First-principles data

Formula  Space group  System  Theory  Remark  Result  experiment
orthorhombic zinc indium selenide  #39  +2.4% (001) biaxial strain, out-of-plane dimension fixed  revPBE  -  theoretical Eg (direct) 1.055 eV  unstrained ZnIn2Se4 (alloy, I-42m): smallest direct gap 1.82 eV
orthorhombic TaRh₂CuAl₈  #65  -  LDA  -  density of states within about 0.4 eV of the Fermi energy 0.408 states/eV per atom  -
monoclinic Hf₂ZrS₆  #12  (001) biaxial strain, ε = -3%  PBE+D3(BJ)  without LO-TO splitting  highest phonon wavenumber at q = 0 (without LO–TO splitting) 341 cm⁻¹  -
CsRbF2  P4/mmm  -  PBE  -  heat of formation -2.6 eV/atom  -
trigonal Sc₂Ge₂Te₅  #164  at 8 GPa  PBE  doubtful: the gap is so narrow that the bands may be crossed or inverted  theoretical Eg (direct) 0.347 eV  -
orthorhombic W₃MoS₈  #44  (010) biaxial strain, ε = -1.6%  PBE+D3(BJ)  -  mh* (harmonic average over directions) 0.725 m_0; E(ε) − E(0) 8.837 meV per atom; average in-plane stress (σxx + σyy)/2 (tensile > 0) -5.065 GPa  -
rhombohedral InGa₃O₆  #146  -  PBE0@PBE  -  theoretical bandgap 4.5 eV  (In0.25Ga0.75)2O3 (alloy): band gap 4.55 eV (PLD film)
B8 beryllium telluride  -  -  LDA  -  theoretical bandgap 0.0 eV  BeTe (F-43m): band gap 2.8 eV (indirect)
tetragonal gallium(III) antimonide  #123  -  rev-vdW-DF2  -  density of states within about 0.2 eV of the Fermi energy 0.457 states/eV per atom; average Fermi velocity 10.84 10⁵ m/s  -
hexagonal AlBNSb  #187  -  PBE+D3(BJ)  -  lowest zone-center optical phonon frequency (negative if imaginary) -243.3 cm⁻¹  -
orthorhombic Sb₂SSeI₂  #31  -  PBE+D4  -  CBM effective mass 0.31 m_0  -
monoclinic RuPdNi₂Si₂Ge₂  #6  -  PET-OMat-S (machine-learned potential)  -  lowest zone-center optical phonon frequency (negative if imaginary) 106.1 cm⁻¹  -